Within SevenNet-l3i5 (machine-learned potential), Sr<sub>3</sub>Cu<sub>2</sub>Zn<sub>2</sub>As<sub>4</sub> (P-3m1) is found to have a heat of formation of -0.75 eV per atom.
ZnY<sub>2</sub>GeN<sub>4</sub> (I-42m) was studied in r2SCAN meta-GGA, where its harmonic average of the effective mass of holes over crystal directions equals 1.609 m_0.
Within DFT-LDA, C3H4I2O2 (P21/c) is found to have a harmonic average of the effective mass of holes over crystal directions of 2.618 m_0.
Within HSE06+D3, P<sub>2</sub>O<sub>5</sub> (P6<sub>3</sub>/mmc) is found to have a volume of 14.9 Å^3/atom. As measured, P2O5 (Pnma) has a volume of 11.50 Å³/atom (233 K, diffraction).
2H-CuGaO2 (P63/mmc) (+1% uniaxial strain along [0001]) was studied in DFT (PBEsol), where its lowest zone-center optical phonon frequency (negative if imaginary) equals 57.55 cm⁻¹, its average high-frequency dielectric constant equals 5.974 and its direction-averaged n(0) equals 2.444.
Within DFT (PBEsol), rock-salt LaN is found to have a G<sub>Hill</sub> of 69.23 GPa, a Hill Young's modulus E<sub>H</sub> of 176.2 GPa, an elastic tensor component C<sub>11</sub> of 219.9 GPa, an elastic tensor component C<sub>12</sub> of 83.98 GPa, an elastic tensor component C<sub>44</sub> of 70.10 GPa and a Poisson's ratio from the Hill-averaged bulk and shear moduli of 0.273.
Within r2SCAN meta-GGA, BaSr<sub>3</sub>Cd<sub>4</sub>Bi<sub>4</sub>S<sub>2</sub> (Amm2) is found to have a mass density of 6.443 g/cm^3, an avg. NN distance r<sub>NN</sub> of 2.886 Å, a length of lattice vector a of 7.219 Å, a lattice parameter b of 7.222 Å, a c lattice constant of 17.30 Å and a mean distance between the cadmium site and the 2 closest atoms of 2.554 Å.
MgSc<sub>2</sub>Ge<sub>2</sub> (P4/mbm) was studied in SCAN, where its electronic density of states near the Fermi level (within about 0.2 eV) equals 0.301 states/eV per atom.
URhAl (P-62m) (uniaxially strained by +1.5% along [0001]) was studied in DFT (PBEsol), where its length of lattice vector a equals 6.665 Å, its c lattice constant equals 4.197 Å, its mass density equals 11.35 g/cm^3, its avg. NN distance r<sub>NN</sub> equals 2.693 Å, its distance from aluminum to the closest atom in its first coordination shell equals 2.612 Å and its maximum first-shell bond length around aluminum equals 3.244 Å. Experimentally, unstrained URhAl (ZrNiAl type, P-62m) has a = 6.965, c = 4.019 Å.
beryllium silver vanadium selenide (BeAg2VSe4) (No. 82) was studied in r2SCAN meta-GGA, where its volume equals 22.8 Å^3/atom.
monoclinic BaBiO<sub>3</sub> (C2/m) (+3% biaxial strain in (001), no Poisson relaxation) was studied in r2SCAN meta-GGA, where its theoretical minimum direct band gap equals 1.166 eV.
Within WC, CaPdP (P6<sub>3</sub>/mmc) (+1% biaxial strain parallel to (10-10)) is found to have an electronic density of states near the Fermi level (within about 0.2 eV) of 0.605 states/eV per atom.
Within HSE06 hybrid DFT, VCo<sub>2</sub>Si (Fm-3m) is found to have a heat of formation of -0.54 eV per atom.
Co<sub>2</sub>PtPd (P4/nmm) was studied in MS1, where its theoretical electronic band gap equals 0.00 eV.
Within DFT-LDA, Ta4Mo3Ir (Pmmm) (+2.4% biaxial strain in the (001) plane) is found to have an electronic density of states near the Fermi level (within about 0.2 eV) of 0.576 states/eV per atom.
Within HSE12s, ReAu3Cu (C2/c) (-3% biaxial strain in the (100) plane, other dimensions held) is found to have an electronic density of states near the Fermi level (within about 0.2 eV) of 0.245 states/eV per atom, a spin polarization around the Fermi energy of 29.16 % and a maximum local spin moment of 2.199 μB.
LiMnSbO (Pmma) was studied in BEEF-vdW, where its electronic density of states near the Fermi level (within about 0.4 eV) equals 0.249 states/eV per atom and its maximum local spin moment equals 3.032 μB.
La3TiAl2O9 (P-3m1) (+3% biaxial strain in the (11-20) plane) was studied in r2SCAN meta-GGA, where its volume equals 11.7 Å^3/atom.
Within DFT (PBEsol), Sc<sub>4</sub>RuCu<sub>2</sub>Zn (R-3m) is found to have an electronic density of states near the Fermi level (within about 0.2 eV) of 0.695 states/eV per atom, a G<sub>Hill</sub> of 43.97 GPa, a Hill Young's modulus E<sub>H</sub> of 115.8 GPa, an elastic tensor component C<sub>11</sub> of 170.2 GPa, an elastic tensor component C<sub>12</sub> of 80.71 GPa and an elastic tensor component C<sub>13</sub> of 65.83 GPa.
Within DFT-LDA, NpFe<sub>2</sub>Si<sub>2</sub> (I4/mmm) (+4.5% biaxial strain parallel to (001)) is found to have an electronic density of states near the Fermi level (within about 0.2 eV) of 3.272 states/eV per atom and a maximum local spin moment of 0.000 μB.
Within HSE06 hybrid DFT, chalcopyrite CuGaTe<sub>2</sub> (I-42d) (uniaxially strained by -0.5% along [110]) is found to have an average lateral strain of 0.135 %.
Within PET-OMAD-S (machine-learned potential), CS2 (P63/mmc) (at 1.5 GPa) (remark: doubtful: it includes the strain energy of another functional's geometry) is found to have an enthalpy relative to the P42/mnm phase of 1135 meV atom⁻¹.
TlSeO<sub>2</sub>F (P2<sub>1</sub>/m) was studied in r2SCAN meta-GGA, where its CBM effective mass equals 1.00 m_0.
Pb5HgSe6 (C2/m) (+0.75% biaxial strain in the (001) plane) was studied in HSE06 hybrid DFT, where its theoretical electronic band gap equals 0.67 eV.
CoCu<sub>2</sub>O<sub>3</sub> (Cmmm) was studied in DFT (PBEsol) (remark: not the ground state), where its volume equals 9.7 Å^3/atom. Experiment gives CoCu2O3 (Pmmn) a volume of 9.98 Å³/atom (diffraction).
Within SCAN, ScBN<sub>2</sub> (R3m) (remark: doubtful) is found to have a harmonic average of the effective mass of holes over crystal directions of 0.728 m_0.
Within SCAN, Pb<sub>3</sub>SnS<sub>4</sub> (C2/m) (C2/m ordering, 46% unlike pairs) (remark: doubtful: it includes the strain energy of another functional's geometry) is found to have an energy difference ΔE with respect to the C2/m arrangement having 42% dissimilar-atom pairs of 0.262 meV atom⁻¹.
Fe<sub>3</sub>As<sub>2</sub>O<sub>8</sub> (P-1) (+1% biaxial strain parallel to (001)) was studied in PET-OMat-S (machine-learned potential), where its volume equals 13.5 Å^3/atom.
Within WC, Cr<sub>2</sub>PdTe<sub>6</sub> (P-31m) (at a pressure of 8 GPa) is found to have a theoretical electronic band gap of 0.00 eV.
Within PBEsol+DMFT, Sc6RuTe2 (P-62m) (-0.75% uniaxial strain along [1-100]) is found to have a maximum long-time d-shell magnetic moment in the paramagnetic phase of 0.058 μB, a maximum equal-time d-shell moment of 1.478 μB and a mass enhancement factor of 1.010.
Au<sub>3</sub>Sn (Fm-3m) was studied in WC, where its electronic density of states near the Fermi level (within about 0.2 eV) equals 0.191 states/eV per atom.
TiV2SnS8 (P2/m) was studied in PBEsol+DMFT, where its maximum long-time d-shell magnetic moment in the paramagnetic phase equals 0.976 μB, its maximum equal-time d-shell moment equals 1.931 μB and its mass enhancement factor equals 1.734.